r²SCAN run on Pr2Te3O12 (space group P-3m1) finished: shear modulus = 61 GPa, Young's modulus = 155 GPa
r2SCANh run on MgZn3Se4 (space group P-43m, cubic) finished: volume = 23.6 Å³/atom
r2SCAN+rVV10 run on RhPt2 (space group P-3m1, trigonal) finished: shear modulus = 98 GPa, Young's modulus = 259 GPa
r²SCAN run on Hf2Ni3PdAl2 (space group Pn-3m, cubic) finished: density = 9.94 g/cm³, energy above competing phases = 51 meV/atom, cohesive energy = 5.40 eV/atom, states at Fermi level = 0.63 per eV per atom
r²SCAN run on BaNi2(AsO4)2 (space group R-3, rhombohedral) finished: shear modulus = 45 GPa, Young's modulus = 111 GPa
r2SCAN+rVV10 run on WSb2O8 (space group Cmcm, orthorhombic), (110) slab finished: semilocal ionisation energy = 7.81 eV, semilocal electron affinity = 6.43 eV
r2SCAN+U run on LiMoO2 (space group R-3m, rhombohedral) finished: formation energy = -2.06 eV/atom
r²SCAN run on Zr6Sn16TaMoO48 (space group P-31m, trigonal) finished: formation energy = -2.29 eV/atom
r²SCAN run on CsC4Bi2Se (space group P2/m, monoclinic) finished: bulk modulus = 43 GPa
r²SCAN run on LaAs3O9 (space group C2221), (110) surface finished: surface energy = 0.45 J/m2
r²SCAN run on YPd4HgCd (space group Cmmm) finished: magnetic moment = 0.00 μB/atom
r²SCAN run on Zr5Pd5Cu2Au8 (space group P2/c, monoclinic) finished: Young's modulus = 131 GPa
HSE06 with spin-orbit coupling where it matters, averaged at 300 K, over all directions run on MgZnBe2Te4 (space group P21, monoclinic) finished: mean hole mass in HSE06 = 0.53 mₑ
r²SCAN run on NaZr8TaC8Bi2 (space group P3m1, trigonal) finished: density = 7.87 g/cm³, energy above competing phases = 38 meV/atom, cohesive energy = 6.86 eV/atom, states at Fermi level = 0.34 per eV per atom
r²SCAN run on thallium tantalum selenide (Tl3TaSe4) (space group I-43m, cubic) finished: density = 7.28 g/cm³, energy above competing phases = -63 meV/atom, cohesive energy = 3.75 eV/atom
r²SCAN run on SnV2Br6 (space group P2/m) finished: magnetic moment = 0.00 μB/atom
HSE06 run on MgSiP2 (space group Pna21) finished: theoretical least direct gap = 2.67 eV, density = 2.27 g/cm³, energy above competing phases = -66 meV/atom [lab value: MgSiP2 (chalcopyrite, I-42d): band gap 2.34 eV (UV-vis-NIR transmittance), density 2.296 g/cm³ (X-ray)]
HSE06, as a correction to r2SCAN+rVV10 run on InTe (space group C2/m), (20-1) surface, against: TiO2 finished: ionisation energy by HSE06 = 5.15 eV, electron affinity by HSE06 = 3.88 eV
r2SCAN+U+rVV10 run on cobalt(III) oxide (Co2O3) (space group I-4m2, tetragonal) finished: bulk modulus = 75 GPa
r²SCAN run on CuTaS3 (space group Pnma, orthorhombic) finished: bulk modulus = 49 GPa
r2SCAN+U+rVV10 run on CuGa3O5 (space group P-6m2, hexagonal) finished: volume = 10.6 Å³/atom
DD-RSH-CAM with spin-orbit coupling run on 2H-molybdenum ditelluride (space group P63/mmc, hexagonal) finished: theoretical band gap = 1.09 eV [lab value: band gap 1.0 eV (2H)]
HSE06 run on GaAlS3 (space group P321, trigonal) finished: theoretical least direct gap = 2.86 eV
r²SCAN run on WC-type niobium nitride (space group P-6m2, hexagonal), (10-11) slab finished: surface energy = 3.04 J/m2
r2SCAN+U run on Ni15InAlSi7O32 (space group Cm, monoclinic) finished: density = 5.38 g/cm³, energy above competing phases = 20 meV/atom
r²SCAN run on Hf2Zr3Ge5 (space group R-3m, rhombohedral) finished: bulk modulus = 118 GPa
r²SCAN run on Sc2HfO5 (space group C2/c, monoclinic) finished: static dielectric constant = 19.6
r²SCAN run on Ta2Nb2C3As2 (space group P-3m1, trigonal) finished: formation energy = -0.53 eV/atom
r2SCAN+rVV10 run on Ra2PdO3 (space group Immm, orthorhombic) finished: volume = 18.6 Å³/atom
r²SCAN run on Co28Ni (space group I-43m, cubic), (100) slab (remark: on (100), next to Co) finished: energy of H2S's fragments side by side in r2SCAN = -2.04 eV
r²SCAN run on titanium dioxide (TiO2) (space group P321, trigonal) finished: mean surface energy of the equilibrium shape = 1.06 J/m², flatness of the equilibrium shape = 1.03, elongation of the equilibrium shape = 1, sphericity of the equilibrium shape = 0.95, formation energy of a 5 nm particle = -3.204 eV per atom [lab value: TiO2 (rutile, P42/mnm): mean surface energy 2.2 J/m² (calorimetry)]
r²SCAN run on Cu2ZnO4 (space group Fd-3m, cubic) finished: volume = 10.1 Å³/atom